Calculations on MgGa2SiN4 (I-42m) with DFT-r2SCAN yield a density of 4.70 g/cm^3, a decomposition energy (negative if stable) of 29 meV/atom and a cohesive energy E_c of 4.88 eV/atom. Calculations on a V_S× center in LiScHfZrS6 (C2) (S-rich regime) with r2SCAN+rVV10 yield an E_form of 3.85 eV. With DFT-r2SCAN, we obtain for BaSiH4 (100) (Pnma) an ionisation energy of 4.85 eV. With DFT-r2SCAN, we obtain for Ta (Pmma) a cell volume per atom of 18.1 Å^3/atom. In experiments on Ta (P-421m), the volume is 18.44 Å³/atom (295 K, diffraction). Calculations on CrOF (P-3) with the RPA on formation and cohesion (on r2SCAN's orbitals) yield a cohesive energy in the random-phase approximation of 4.76 eV/atom. Calculations on 2H-NbSe2 (scheme: MBD-FI, parts: layers) with HSE06+MBD-FI (on r2SCAN+rVV10's structures) yield a HSE06+MBD-FI exfoliation energy of 21.6 meV/Å². Calculations on Cs4TlPb2BiF12 (P21/m) with DFT-HSE06 yield a cell volume per atom of 23.8 Å^3/atom. Calculations on Ba16OTe15 (R3m) with r2SCAN+rVV10 yield a net spin moment of 0.00 μB/atom. With DFT-HSE06, we obtain for Cs5AuSe2 (I4/mcm) a calculated band-gap energy of 1.65 eV. With DFT-PBEsol, we obtain for HfGe3O8 (P-3m1) an incompressibility of 190 GPa. With DFT-r2SCAN, we obtain for Hf2ZrC2N (P4/nmm) a density of 10.88 g/cm^3, a decomposition energy (negative if stable) of 17 meV/atom, a cohesive energy E_c of 7.80 eV/atom and a density of states at the Fermi level of 0.21 per eV per atom. Calculations on K2Sn2O3 (C2/m) with DFT-r2SCAN yield a density of 4.11 g/cm^3, a decomposition energy (negative if stable) of -52 meV/atom and a cohesive energy E_c of 3.96 eV/atom. Experiment gives K2Sn2O3 (rhombohedral, R-3m) a density of 3.98 g/cm³. Calculations on Pr2O2(CN2) (P-3m1) with DFT-r2SCAN yield a degree of elongation of the equilibrium particle shape of 1.41, an equilibrium morphology flatness of 1, a surface area fraction of the dominant form on the equilibrium crystal shape of 92 %, a Wulff-averaged surface energy of 0.69 J m⁻², a formation energy of a 5 nm nanoparticle of -2.130 eV/atom and a sphericity of the Wulff shape of 0.82. With r2SCAN+rVV10, we obtain for Ca2O(O2) (P2/c) a density of 3.18 g/cm^3, a decomposition energy (negative if stable) of 112 meV/atom and a cohesive energy E_c of 5.13 eV/atom. With DFT-r2SCAN, we obtain for Zr5Pt2In4 (Pnma) a density of 9.43 g/cm^3, a decomposition energy (negative if stable) of -3 meV/atom, a cohesive energy E_c of 5.21 eV/atom and a density of states at the Fermi level of 0.44 per eV per atom. With DFT-r2SCAN, we obtain for In2O3 (R-3) a net spin moment of 0.00 μB/atom.